DFT results

## Fe1 O2 Sr1 (P4/mmm)
PBEsol results
magnetic moment per atom: 1.00 Bohr magnetons per atom

## ordered Mg0.25Hg0.75Te (Pm)
PBEsol results
d_avg (Te site to first-shell neighbours): 2.810 Å

## ordered Al1.5Ga0.5O3 (R3)
mBJ results
theoretical energy gap: 6.40 eV
measured: Al1.5Ga0.5O3 (alloy, R-3c): band gap = 7.88 eV (film, XPS energy-loss onset)

## SrSc2ZrO6 (Pmc21)
MACE-MPA-0 (machine-learned potential) results
volume: 12.6 Å3/atom

## HfAsI (P3m1), +2% biaxial strain in the (0001) plane
PBE+D3(BJ) results
lowest optical-branch frequency at the BZ center (negative for an imaginary mode): 75.84 1/cm
average high-frequency dielectric constant: 11.63

## VMo3Se8 (Imm2)
r2SCAN+rVV10 results
formation energy: -0.75 eV/atom

## Al1 O7 Sc1 Si2 (C2)
PBE results
bulk elastic modulus: 166 GPa

## Cs6 I4 O1 (R-3c)
PBEsol+D3(BJ) results
conduction-band effective mass: 0.35 m0